EAM (force field) predicts that ZrNi5 [Cmmm, orthorhombic] (uniaxial strain ε = +0.8% along [010]) has an average volume per atom of 12.1 Å³/atom. DFT-r2SCAN gives NbAg2 [P6/mmm, hexagonal] an average volume per atom of 17.1 Å³/atom. As measured, unstrained IrO2 (P42/mnm) has a volume of 10.68 Å³/atom (diffraction). PET-OMAD-S (machine-learned potential) gives IrO2 [P42/mnm] (+1% uniaxial strain along [100]) an average volume per atom of 10.5 Å³/atom. DFT (LDA) gives Tl4H2SeSBr2 [Pm, monoclinic] an average volume per atom of 24.5 Å³/atom.